With HISS, we obtain for Sn2PtS3Se3 [P3m1, #156] a calculated smallest direct gap of 2.123 eV. Calculations on Hf3MoN4 [Pmm2] with WC (remark: doubtful: it includes the strain energy of another functional's geometry) yield an enthalpy of formation of -1.45 eV/atom. Calculations on rhombohedral WS2 (shear strain of +6.75% between the [11-20] and [0001] directions) with HSE06+D3 (remark: without LO-TO splitting) yield a top zone-centre optical mode of 457 cm-1. When WS2 (P63/mmc) is measured, the highest zone-centre phonon is 438 cm⁻¹ (at 300 K, by infrared reflectance, on a pressed pellet). Calculations on CoSi2 [I4/mcm, #140] (under 3 GPa) with r²SCAN yield a cell volume per atom of 11.6 Å^3/atom. When CoSi2 (Fm-3m) at ambient pressure is measured, the volume is 12.87 Å³/atom (diffraction). Calculations on GaAl3N3As [Cm, #8] (under 8 GPa) with HSE yield a DOS within ~0.2 eV of EF of 0.026 states/eV per atom. With HSE, we obtain for Ga2InB2P5 [Cm] a calculated smallest direct gap of 0.871 eV and a directionally averaged hole effective mass (harmonic mean) of 0.381 mₑ. With MS-B86bl, we obtain for CV2 [P-3m1, #164] (under uniaxial strain of -1.2% in the [11-20] direction) a DOS within ~0.2 eV of EF of 0.420 states/eV per atom, an E(ε) − E(0) of 1.697 meV per atom and a uniaxial tensile stress (negative in compression) of -4.600 GPa. With GGA-PBEsol, we obtain for Mn8C3N [C2/m, #12] an excess enthalpy over a mechanical mixture of Pnnm Mn2N and Pnnm Mn2C of -7.074 meV per atom, a VRH Poisson's ratio of 0.262, a speed of sound (longitudinal, polycrystalline) of 6.994 km/s, a shear sound speed (polycrystalline) of 3.973 km/s and a Debye characteristic temperature from elastic data of 624.7 K. With GGA-PBEsol, we obtain for Mg3Rh2Ir [Cmmm, #65] an electron-phonon resistivity at 300 K of 9.8 μΩ cm. With HSE, we obtain for ZnGa2S2Te2 [C2, #5] a Debye characteristic temperature from elastic data of 251.4 K. Calculations on YClBr2 [C2/m, #12] (+2.25% biaxial strain parallel to (001), zero out-of-plane strain) with r2SCAN+D3(BJ) yield a calculated band-gap energy of 4.49 eV. With GGA-PBEsol, we obtain for CaWO4 [I4_1/a, #88] a cell volume per atom of 12.8 Å^3/atom. When it is measured, the volume is 13.04 Å³/atom (298 K, diffraction). Calculations on Ruddlesden-Popper Ba2SnO4 [I4/mmm] with GW (G₀W₀@PBEsol) yield a calculated band-gap energy of 4.33 eV. With PET-OMAD-S (machine-learned potential), we obtain for Nb3Sb [Pm-3n, #223] (under 2 GPa) (remark: without LO-TO splitting) a top zone-centre optical mode of 239 cm-1. As measured, Nb3Sb (Pm-3n) at ambient pressure has a highest zone-centre phonon of 264.6 cm⁻¹ (single crystal, 33 K, Raman scattering). Calculations on ordered Sc2In0.5Al0.5 [P-6m2, #187] with r2SCAN+SOC yield a cell volume per atom of 22.2 Å^3/atom. With GGA-PBEsol, we obtain for LiCuInAlTe4 [I-4] (+3% uniaxial strain along [110], other dimensions held) (remark: doubtful) a low-frequency dielectric constant of 11.6. Calculations on SnPbGeTe3 [Cc, #9] with HSE yield an effective mass of electrons of 0.20 mₑ. Calculations on Ta2IrPtCu2Al2 [P-4m2, #115] (at the lattice parameters of Zr2IrPtCu2Al2) with r2SCAN+SOC yield a DOS within ~0.2 eV of EF of 0.401 states/eV per atom. With GGA-PBEsol, we obtain for Pb3ZnSe2Te2 [R3m, #160] a lowest q = 0 optical phonon frequency ν_opt (minus sign if imaginary) of 11.75 cm-1. Calculations on Ga3NP2 [Imm2, #44] with PET-OMAD-S (machine-learned potential) yield a bulk modulus of 101 GPa. Calculations on ordered Cd0.75Mg0.25Te [P-4m2, #115] with GGA-PBEsol yield a stiffness matrix element C33 of 50.19 GPa, a stiffness matrix element C44 of 18.65 GPa, a VRH Poisson's ratio of 0.350, a speed of sound (longitudinal, polycrystalline) of 3.306 km/s, a shear sound speed (polycrystalline) of 1.589 km/s and a Debye characteristic temperature from elastic data of 164.2 K. With r2SCAN+D3(BJ), we obtain for ordered Hf0.5Ti0.5Se3 [Pm, #6] (at the lattice parameters of HfTiS6) a DOS within ~0.2 eV of EF of 0.163 states/eV per atom. Calculations on BSe [P-3m1, #164] with DD-r2SCANH yield a calculated smallest direct gap of 4.158 eV. With GGA-PBEsol, we obtain for Cu2CdGeSeSTe2 [Cm, #8] a cell volume per atom of 24.3 Å^3/atom.